DFT results

Cs2MgH4 in I4/mmm (+1.6% uniaxial strain along [100], other dimensions held) was studied in r2SCAN, where its minimum optical phonon frequency ω_min at the Γ point (imaginary modes negative) equals 60.43 cm⁻¹.
Within PET-OMat-S (machine-learned potential), CaIrP in P-6m2 is found to have a minimum optical phonon frequency ω_min at the Γ point (imaginary modes negative) of 131.8 cm⁻¹.
CuRh5 in P4/mmm (at a pressure of 16 GPa) was studied in vdW-DF-cx, where its calculated VBM–CBM gap equals 0.00 eV.
Within Stillinger-Weber (force field), CdHgSTe in R3m (biaxial ε∥ = -3.6%, (10-10) plane) (remark: without LO-TO splitting) is found to have a maximum zone-center phonon frequency (no LO-TO splitting) of 360 cm⁻¹.
Within MS-B86bl, CaCl4Cu2 in P-42m is found to have a cell volume per atom of 26.6 Å^3/atom.
Cl3IPt in C2/m (biaxial ε∥ = -2.4%, (001) plane) was studied in HSE06+D3(BJ), where its calculated VBM–CBM gap equals 1.33 eV.
Within PET-MAD-S 1.6 (machine-learned potential), TaVMoRu in P4mm (+1% biaxial strain in the (100) plane) is found to have a minimum optical phonon frequency ω_min at the Γ point (imaginary modes negative) of 122.2 cm⁻¹.
Ca3PbS4 in P4/mmm (at a pressure of 6 GPa) was studied in HSE06, where its calculated minimum direct band gap equals 1.523 eV.
MgHg3Te4 in P3m1 was studied in BLYP, where its ΔHf equals -0.45 eV per atom.
TiV4W in F-43m (biaxial ε∥ = +1%, (001) plane) was studied in TM, where its electronic density of states near the Fermi level (within about 0.2 eV) equals 1.589 states/eV per atom, its energy relative to the unstrained structure equals 1.693 meV atom⁻¹ and its mean in-plane stress (negative in compression) equals 2.118 GPa.
Within MACE-MPA-0 (machine-learned potential), Pd3InCu2 in P-3m1 is found to have a cell volume per atom of 15.6 Å^3/atom.
Si4GeSn3 in Pmm2 (at 2 GPa) was studied in PET-OMAD-S (machine-learned potential) (remark: without LO-TO splitting), where its maximum zone-center phonon frequency (no LO-TO splitting) equals 454 cm⁻¹.
GaSbTi in P4/nmm was studied in PET-OMat-S (machine-learned potential), where its ΔHf equals -0.32 eV per atom.
Ga3InPSb3 in P3m1 was studied in r2SCAN, where its minimum optical phonon frequency ω_min at the Γ point (imaginary modes negative) equals 31.86 cm⁻¹.
Within rev-vdW-DF2, In4AsN3 in Pm-3m is found to have an electronic density of states near the Fermi level (within about 0.4 eV) of 0.359 states/eV per atom.
Within PBEsol, HfMoRhTa in P4mm (remark: without LO-TO splitting) is found to have a maximum zone-center phonon frequency (no LO-TO splitting) of 234 cm⁻¹.
Within PBEsol, LuWN3 in Ama2 (remark: doubtful) is found to have an orientationally averaged effective hole mass (harmonic average) of 0.793 m_0.
Within vdW-DF2, Al4CO4 in Cmc21 is found to have a cell volume per atom of 13.0 Å^3/atom. In the lab, Al4CO4 (Cmc21) shows a volume of 12.46 Å³/atom (diffraction).
Within PBEsol+DMFT, orthorhombic PdSi (uniaxial strain ε = -3.6% along [001]) is found to have a maximum dynamically screened moment of a d shell in the paramagnetic state of 0.017 μB, a largest unscreened (instantaneous) d-shell local moment of 0.780 μB and a quasiparticle mass renormalisation of 1.012.
F5Fr2Zn in P4/mmm was studied in r2SCAN (remark: without LO-TO splitting), where its maximum zone-center phonon frequency (no LO-TO splitting) equals 470 cm⁻¹.
Within HSEsol, As2Mg in P2_1/m is found to have an electronic density of states near the Fermi level (within about 0.2 eV) of 0.141 states/eV per atom.
Within r2SCAN, Ba3Bi2Ca2O2 in P-4m2 is found to have an orientationally averaged effective hole mass (harmonic average) of 0.215 m_0.
Within PBEsol, AuNi2PdSn8 in I4/mmm is found to have a calculated VBM–CBM gap of 0.00 eV.
Within LDA, C2Ge3Pb in P3m1 (at a pressure of 5 GPa) (remark: doubtful) is found to have an electronic density of states near the Fermi level (within about 0.2 eV) of 0.140 states/eV per atom.
CInOY in R-3m was studied in PBEsol, where its C13 equals 83.13 GPa, its C33 equals 216.6 GPa, its C44 equals 54.25 GPa, its Poisson's ratio (Voigt–Reuss–Hill average) equals 0.271, its polycrystalline longitudinal sound velocity equals 6.129 km/s and its transverse elastic wave velocity in the polycrystal equals 3.433 km/s.
Within HISS, Rh10ScZr in C2/m is found to have an electronic density of states near the Fermi level (within about 0.4 eV) of 0.654 states/eV per atom.
Within PET-OMat-S (machine-learned potential), InGa2Al2Sb5 in I-4m2 (remark: without LO-TO splitting) is found to have a maximum zone-center phonon frequency (no LO-TO splitting) of 323 cm⁻¹.
Within PBEsol, AcAgOTe in P4/nmm is found to have a minimum optical phonon frequency ω_min at the Γ point (imaginary modes negative) of 50.46 cm⁻¹.
Cu2InLa2 in Immm was studied in HSE06, where its calculated VBM–CBM gap equals 0.00 eV.
F6SrV in R-3m (biaxial ε∥ = +2%, (11-20) plane) was studied in HSE06, where its cell volume per atom equals 13.1 Å^3/atom.
Within PBEsol, Tl2AsF5 in I4mm is found to have a minimum optical phonon frequency ω_min at the Γ point (imaginary modes negative) of -26.77 cm⁻¹, an average electronic part of the relative permittivity of 3.067, a long-wavelength index of refraction (isotropic average) of 1.751 and an optical anisotropy Δn (ne − no) of -0.004.
Within PET-OMat-S (machine-learned potential), Cd2Hg2SSe2Te in Amm2 is found to have a minimum optical phonon frequency ω_min at the Γ point (imaginary modes negative) of 17.17 cm⁻¹.